{"formula": "Sn4Ge2SeTe5", "sg": "P3m1, trigonal", "case": "biaxially strained by +3% in the (0001) plane", "xc": "SevenNet-0 (machine-learned potential)", "E(ε) − E(0) [meV per atom]": 6.883, "⟨σ∥⟩ (tension positive) [GPa]": 1.115}
{"formula": "WS2", "case": "sheet, +1% biaxial strain in its plane", "xc": "HSE06", "electron affinity [eV]": 4.00}
{"formula": "ordered Si0.5Ge0.5", "sg": "P63/mmc, hexagonal", "xc": "PBE", "remark": "doubtful", "D(E) averaged from about 0.2 eV below to about 0.2 eV above EF [states/eV per atom]": 0.353}
{"formula": "Cd4SSeTe2", "sg": "R3m, rhombohedral", "xc": "Stillinger-Weber (force field)", "arithmetic mean of the Voigt and Reuss shear moduli [GPa]": 25.10, "Hill Young's modulus EH [GPa]": 64.15, "c11 [GPa]": 81.96, "c12 [GPa]": 31.10, "c13 [GPa]": 29.34, "c33 [GPa]": 90.27}
{"formula": "BePd", "sg": "Pm-3m, cubic", "case": "in the BeNi lattice", "xc": "PBEsol", "average nearest-neighbor distance [Å]": 2.238, "Pd-site bond length averaged over the 8 nearest neighbours [Å]": 2.238}
{"formula": "ordered ZnS0.5Se0.5", "sg": "P3m1, trigonal", "case": "biaxially strained by +2.4% in the (0001) plane", "xc": "PBEsol", "computed minimum direct energy gap [eV]": 1.367}
{"formula": "AlB3N2As2", "sg": "P3m1, trigonal", "xc": "GFN1-xTB (tight binding)", "D(E) averaged from about 0.2 eV below to about 0.2 eV above EF [states/eV per atom]": 0.208}
{"formula": "BaMn2As2 (barium manganese arsenide)", "sg": "I4/mmm, tetragonal", "case": "biaxially strained by -0.5% in the (001) plane", "xc": "PBEsol", "remark": "doubtful", "D(E) averaged from about 0.2 eV below to about 0.2 eV above EF [states/eV per atom]": 0.224}
{"formula": "VWSe4", "sg": "P-6m2", "xc": "PET-OMat-S (machine-learned potential)", "remark": "doubtful: it includes the strain energy of another functional's geometry", "formation energy [eV per atom]": -0.61}
{"formula": "HfZrN2Br2", "case": "sheet, +3% uniaxial strain in its plane, at right angles to a shortest lattice vector", "xc": "r2SCAN", "harmonic average of the effective mass of holes over crystal directions [m_e]": 1.341}
{"formula": "GeSb2SeTe3", "sg": "R3m, rhombohedral", "case": "uniaxial strain ∥ [0001]: +1.2%", "xc": "PBEsol", "length of lattice vector a [Å]": 4.167, "cell length c [Å]": 38.88, "D_calc [g/cm3]": 6.627, "average nearest-neighbor distance [Å]": 2.917, "d_min(Sb–first shell) [Å]": 2.833, "distance from Sb to its farthest first-shell neighbor [Å]": 3.123}
{"formula": "β-tantalum", "sg": "P42/mnm, tetragonal", "xc": "EAM (force field)", "cell volume per atom [Å³ per atom]": 18.3, "measured": "Ta (P-421m): volume 18.41 Å³/atom (diffraction)"}
{"formula": "GeSi5C6", "sg": "P3m1, trigonal", "xc": "GFN1-xTB (tight binding)", "cell volume per atom [Å³ per atom]": 11.4}
{"formula": "Ba2SnTiO6", "sg": "P4/mmm, tetragonal", "case": "shear strain of +1.5% between the [100] and [001] directions", "xc": "rigid-ion Morse (force field)", "E(ε) − E(0) [meV per atom]": 1.052, "τ_shear [GPa]": 1.675}
{"formula": "Ba2ZrHfO6", "sg": "P4/mmm", "case": "at 8 GPa", "xc": "r2SCAN", "cell volume per atom [Å³ per atom]": 14.1}
{"formula": "InGaSSe", "sg": "P-3m1", "xc": "PET-MAD-S 1.6+D3(BJ) (machine-learned potential)", "remark": "without LO-TO splitting", "ω_max(Γ) [1/cm]": 317}
{"formula": "TiCrC2", "sg": "R-3m, rhombohedral", "case": "biaxially strained by -1.5% in the (11-20) plane", "xc": "PBEsol", "D(E) averaged from about 0.2 eV below to about 0.2 eV above EF [states/eV per atom]": 0.491, "average band velocity magnitude at EF [10⁵ m/s]": 2.892, "⟨σ∥⟩ (tension positive) [GPa]": -10.17}
{"formula": "MgZnTe2", "sg": "R3m", "case": "at 1.5 GPa", "xc": "PBEsol+SOC", "computed electronic band gap [eV]": 1.15}
{"formula": "MgAl2ZrO6", "sg": "P4/mmm, tetragonal", "xc": "PW91", "cell volume per atom [Å³ per atom]": 9.8}
{"formula": "Pb2ZrTiO6 (PZT 50/50)", "sg": "Fm-3m, cubic", "case": "under 2.5 GPa", "xc": "MACE-MPA-0 (machine-learned potential)", "cell volume per atom [Å³ per atom]": 13.5}
{"formula": "LaYAl2O6", "sg": "R32", "case": "+2.4% uniaxial strain along [11-20]", "xc": "LDA", "remark": "doubtful: the cells may differ in a second way, such as a distortion that only some of them made, so their differences needn't come from the stated change", "harmonic average of the effective mass of holes over crystal directions [m_e]": 1.042}
{"formula": "TiSi2O6", "sg": "C222, orthorhombic", "case": "C222 ordering, 67% unlike pairs", "xc": "LDA", "computed electronic band gap [eV]": 4.27}
{"formula": "As2TaOsO8", "sg": "I-4, tetragonal", "xc": "PBE", "cell volume per atom [Å³ per atom]": 11.4}
{"formula": "cubic CoPb2TeO6", "case": "(001) in-plane biaxial strain of +3%, no out-of-plane cell relaxation", "xc": "PBE", "remark": "not the ground state", "computed electronic band gap [eV]": 0.00}